Simulation summary

When Ag2AlFeCl6I2 (P1, No. 1) (1 + 1 superlattice) is calculated with DFT (PBEsol), the volume is 30.6 Å³/atom.
When Zr8TeSe2S (P2/m, No. 10) (2 + 2 superlattice) is calculated with DFT-LDA, the density of electronic states g(E) within roughly 0.4 eV on either side of the Fermi level is 0.600 states/eV per atom.
We ran MN12-SX on Mg4PdPtCu6 (R-3m) (1 + 1 superlattice) and found that its calculated band gap Eg is 0.00 eV.
We ran revTPSS on OsAl2 (Pnma, No. 62) and found that its density of electronic states g(E) within roughly 0.4 eV on either side of the Fermi level is 0.359 states/eV per atom.
We ran PBEsol+DMFT on Mn2Mo2Fe (P4/m, No. 83) (1 + 1 superlattice) and found that its largest long-lived d-shell local moment in the paramagnetic state is 2.094 μ_B and its largest instantaneous d-shell moment m_inst is 2.495 μ_B.
When MnOF2 (P4/mmm) is calculated with r2SCAN meta-GGA, the density of electronic states g(E) within roughly 0.4 eV on either side of the Fermi level is 0.336 states/eV per atom, the spin polarization ratio near the Fermi energy is 100 % and the largest local magnetic moment (spin contribution) is 3.133 μ_B.
When Sc2Ru (P4/mmm) is calculated with PET-OMAD-S (machine-learned potential), the heat of formation is -0.38 eV atom⁻¹.
When Ca4Cu3Ag3Ga2 (R-3m, No. 166) (1 + 1 superlattice) is calculated with HSE06 hybrid DFT (remark: doubtful: it includes the strain energy of another functional's geometry), the heat of formation is -0.23 eV atom⁻¹.
We ran HSE06+D3(BJ) on GeSeS (P-4m2, No. 115) (2 + 2 superlattice) and found that its calculated band gap Eg is 1.03 eV.
When CrRuFeGa (F-43m, No. 216) is calculated with DFT-LDA, the net spin moment is 0.25 μB per atom.
When HfZrGe2Se8 (I-4, No. 82) is calculated with DFT (PBEsol), the volume is 22.4 Å³/atom.
When TiPd3 (P63/mmc) is measured, the formation enthalpy is -260 kJ/mol (powder, direct synthesis calorimetry). When L12 TiPd3 is calculated with RPA@r2SCAN, the heat of formation is -0.67 eV atom⁻¹.
We ran DFT-LDA on Co4Fe2AlGa (Pmmn, No. 59) (2 + 2 superlattice) and found that its magnetocrystalline anisotropy energy per unit volume (positive values favor an easy axis) is 0.004 MJ/m³, its orbital contribution to the magnetic moment of the most magnetic element is 0.052 μ_B, its Poisson's ratio (Hill) is 0.304, its vL (polycrystal) is 6.585 km s⁻¹, its polycrystalline transverse sound velocity is 3.494 km s⁻¹ and its Debye temperature ΘD from the average sound velocity is 526.4 K.
When a sheet of MnSeTe is calculated with r2SCAN+rVV10+SOC, the density of electronic states g(E) within roughly 0.2 eV on either side of the Fermi level is 0.342 states/eV per atom, the largest local magnetic moment (spin contribution) is 3.483 μ_B and the maximum absolute local orbital moment is 0.039 μ_B.
When NbVRe2B4 (Amm2) is calculated with PET-OMAD-S (machine-learned potential), the Debye temperature ΘD from the average sound velocity is 574.3 K.
When Pd6SnPb (R-3m, No. 166) (2 + 2 superlattice) is calculated with PET-MAD-S 1.6 (machine-learned potential), the heat of formation is -0.41 eV atom⁻¹.
We ran DFT (PBEsol) on Sr2Pt4SnGeSi2 (P2_1/m, No. 11) (2 + 2 superlattice) (remark: doubtful: the cells may differ in a second way, such as a distortion that only some of them made, so their differences needn't come from the stated change) and found that its density of electronic states g(E) within roughly 0.4 eV on either side of the Fermi level is 0.432 states/eV per atom.
We ran MACE-MPA-0 (machine-learned potential) on Ti6SnPb (F4_132, No. 210) (2 + 2 superlattice) and found that its heat of formation is -0.20 eV atom⁻¹.
We ran r2SCAN0 on SnPbMg2Se2Te2 (P3m1, No. 156) (1 + 1 superlattice) and found that its calculated band gap Eg is 2.23 eV.
In the lab, WSe2 (layer-type, P63/mmc) shows a band gap of 1.2 eV. When 3R-tungsten diselenide is calculated with HISS, the calculated band gap Eg is 1.62 eV.
We ran HSE06 hybrid DFT on ScFeSiSe (C2/m) (2 + 2 superlattice) and found that its largest local magnetic moment (spin contribution) is 2.949 μ_B.
When SrCaGe2O6 (Pmma, No. 51) (2 + 2 superlattice) is calculated with DFT (PBEsol) (remark: doubtful), the hole eff. mass (directional harmonic avg.) is 0.922 m_e.
We ran rVV10 on zirconium disilicide (ZrSi2) (Cmcm, No. 63) and found that its density of electronic states g(E) within roughly 0.4 eV on either side of the Fermi level is 0.282 states/eV per atom.
When monoclinic barium bismuthate (C2/m, No. 12) is calculated with HSE06 hybrid DFT, the heat of formation is -1.84 eV atom⁻¹.
When Mg4NiPdAl2 (P-3m1) (2 + 2 superlattice) is calculated with r2SCAN-L, the calculated band gap Eg is 0.00 eV.
When BaCaAg4 (Pmmm) (1 + 1 superlattice) is calculated with v2-sregTM, the density of electronic states g(E) within roughly 0.4 eV on either side of the Fermi level is 0.415 states/eV per atom.
We ran AM05 on Cu3Au-type VIr3 (remark: doubtful: it includes the strain energy of another functional's geometry) and found that its heat of formation is -0.49 eV atom⁻¹.
We ran r2SCAN meta-GGA on Cu2SiGeAs2Te2 (R3m, No. 160) (2 + 2 superlattice) and found that its volume is 24.0 Å³/atom.
When NaPoS2 (I4_1/amd, No. 141) is calculated with DFT (PBEsol), the volume is 23.3 Å³/atom.
We ran r2SCAN+rVV10 on B2 RhAl (Pm-3m) and found that its density of electronic states g(E) within roughly 0.4 eV on either side of the Fermi level is 0.307 states/eV per atom.
In experiments on Ag (Fm-3m), the shear modulus is 27 GPa. In experiments on Ag (fcc, Fm-3m), the Young's modulus is 75.8 GPa. We ran DFT (PBEsol) on 2H-elemental silver and found that its density of electronic states g(E) within roughly 0.4 eV on either side of the Fermi level is 0.278 states/eV per atom, its Hill shear modulus is 35.64 GPa, its Young's modulus (Voigt–Reuss–Hill average) is 97.10 GPa, its elastic stiffness constant C11 is 167.1 GPa, its elastic stiffness constant C12 is 102.4 GPa and its elastic stiffness constant C13 is 80.86 GPa.
We ran DFT (PBEsol) on Nb2Mo4Co3Ru3 (Pmm2) (2 + 2 superlattice) (remark: doubtful) and found that its largest local magnetic moment (spin contribution) is 0.445 μ_B.